HSE06 predicts that the (010) facet of ordered Cd<sub>0.6</sub>Zn<sub>0.4</sub>Se<sub>0.2</sub>Te<sub>0.8</sub> [Imm2] (film 8.8 angstroms in thickness) has a theoretical energy band gap of 2.1 eV.

HSE06 gives the (001) facet of F<sub>4</sub>Zr [P2<sub>1</sub>/c] (film 7.7 angstroms in thickness) a theoretical energy band gap of 7.2 eV.

TM gives Sr4AuGa [P4/mmm] a theoretical energy band gap of 0.0 eV.

HSE06 predicts that the (0001) surface of EuCd2Sb2 [P-3m1] (14.9 Å film) (remark: doubtful) has a theoretical energy band gap of 0.5 eV. In the lab, bulk EuCd2Sb2 (P-3m1) shows a band gap of 0.52 eV (4 K, infrared transmission edge).